Simulation summary

When cubic KRbCrF6 [F-43m, #216] is calculated with PBEsol (remark: doubtful), the V/N is 16.0 Å3/atom.
We ran PET-MAD-S 1.6 (machine-learned potential) on rhombohedral InAlSb2 [R3m, #160] and found that its V/N is 32.1 Å3/atom.
We ran PW91 on cubic strontium stannate [Pm-3m, #221] and found that its V/N is 13.7 Å3/atom. Experimentally, SrSnO3 (Pnma) has a volume of 13.13 Å³/atom (diffraction).
We ran PBE+D3(BJ) on monoclinic ScNbS2Se2 [C2/m, #12] and found that its V/N is 22.1 Å3/atom.